At the DD-r2SCANH level, magnesium molybdate [I4₁/amd, no. 141] shows a theoretical band gap of 6.6 eV. In the lab, MgMoO4 (C2/m) shows an optical gap of 4.97 eV (the energy at which the edge's Urbach tails converge, from 100 to 500 K, by optical absorption, on a single crystal).

According to PET-MAD-S 1.6 (machine-learned potential), NaCaLaH6 [P3] has a lowest optical phonon at the zone centre (negative if imaginary) of 29.74 cm⁻¹.